First-principles data

SnHfSi$_2$O$_8$ (C2/m) | DFT-PBEsol | static dielectric constant κ: 17.0
ZrTiSi (P$\bar{6}$2m) | DFT-PBEsol | K$_0$: 146 GPa
Ti$_2$NbMoN$_4$ (P$\bar{6}$m2) | DFT-HSE06 | D(E) averaged from about 0.2 eV below to about 0.2 eV above E$_F$: 0.402 states/eV per atom
RuPt$_4$ (I4/m) | DFT-HSE06 (remark: without LO-TO splitting) | top zone-centre optical mode: 183 1/cm
FeB (Pnma), on the lattice of VB | DFT-PBEsol | D(E) averaged from about 0.2 eV below to about 0.2 eV above E$_F$: 0.954 states/eV per atom | spin polarization P close to the Fermi level: -40.77 % | largest local magnetic moment (spin contribution): 1.634 Bohr magnetons; vs measured: unstrained FeB (Pnma): ordered moment = 1.1 μB (for Fe, 4 K, magnetisation)
YZrIr$_2$Al (I$\bar{4}$m2), ε = +2.4% along [001], all other strain components zero | DFT-HSE06 | D(E) averaged from about 0.2 eV below to about 0.2 eV above E$_F$: 0.556 states/eV per atom | E$_{strain}$: 8.251 meV per atom | tension-positive uniaxial stress: 5.386 GPa
Sr2AgO2Cl (R-3m) | GW (G₀W₀@r2SCAN) | calculated VBM–CBM gap: 4.64 eV
Mn$_5$FeAl$_3$ (Fmm2) | DFT-PBEsol | formation energy from the elements: -0.28 eV/atom
NiAs-type scandium monotelluride | DFT-r2SCAN | lattice parameter a: 4.137 Å | lattice parameter c: 6.923 Å | density: 5.585 g/cm³ | mean NN distance: 2.950 Å | shortest Sc–neighbor distance in the first coordination shell: 2.950 Å | distance from Sc to its farthest first-shell neighbor: 2.950 Å; vs measured: a = 4.122, c = 6.735 Å (NiAs type), density = 5.65 g/cm³ (hexagonal, 298 K)
Mg2Cd3Te5 (I-4m2), +2.4% uniaxial strain along [100] | DFT-HSE06 | calculated minimum vertical band gap: 2.051 eV; vs measured: Cd0.6Mg0.4Te (alloy, F-43m): band gap = 2.35 eV (film, 5 K)
La$_2$FeAlO$_6$ (I4/m), biaxially strained by +1.5% in the (001) plane | HISS (remark: not the ground state; without LO-TO splitting) | top zone-centre optical mode: 770 1/cm
Mn$_2$NiPt$_9$ (P$\bar{3}$m1), biaxially strained by +2.4% in the (0001) plane | PBEsol+DMFT | maximum long-time d-shell magnetic moment in the paramagnetic phase: 3.953 Bohr magnetons | largest equal-time local magnetic moment of any d shell: 4.060 Bohr magnetons
Ti$_3$Pb (Cmcm) | MS-B86bl | D(E) averaged from about 0.2 eV below to about 0.2 eV above E$_F$: 0.994 states/eV per atom
Hf$_3$TiCN$_2$ (I4mm) | r2SCAN+rVV10 | cell volume per atom: 12.9 Å³ per atom
KAu$_2$SbSe$_4$ (I$\bar{4}$2m), constrained to the KAg$_2$SbSe$_4$ lattice | DFT-PBEsol | minimum optical phonon frequency ω$_{min}$ at the Γ point (imaginary modes negative): -47.05 1/cm
Mg$_3$CdO$_4$ (P$\bar{6}$m2) | DFT-HSE06 | formation energy from the elements: -2.27 eV/atom
V$_3$Cu (Cmmm), at p = 10 GPa | DFT-r2SCAN (remark: without LO-TO splitting) | top zone-centre optical mode: 308 1/cm
Zr3NbGa2N2 (P3m1) | r2SCAN+SOC | D(E) averaged from about 0.2 eV below to about 0.2 eV above E$_F$: 0.457 states/eV per atom
Mg$_3$CoMn$_6$O$_{16}$ (P3m1) | DFT-PBEsol (remark: not the ground state) | electron effective mass m*: 2.19 m_0
Na$_2$Be$_2$SbAs (P$\bar{6}$m2), 1:1 superlattice | DFT-r2SCAN | formation energy from the elements: -0.38 eV/atom
Ga (elemental gallium) (Cmcm) | DFT-PBEsol (remark: without LO-TO splitting) | top zone-centre optical mode: 195 1/cm; vs measured: Ga (Cmce): highest zone-centre phonon = 246 cm⁻¹ (Raman scattering)
CuCN (P6mm) | rev-vdW-DF2 | formation energy from the elements: 0.32 eV/atom; vs measured: CuCN (phase not stated): formation enthalpy = 96.2 kJ/mol (298 K)
BaCu$_2$ (P6/mmm) | DFT (LDA) | minimum optical phonon frequency ω$_{min}$ at the Γ point (imaginary modes negative): 115.2 1/cm
Tl$_2$HSBr (P4mm) | RPA@r2SCAN | formation energy from the elements: -0.59 eV/atom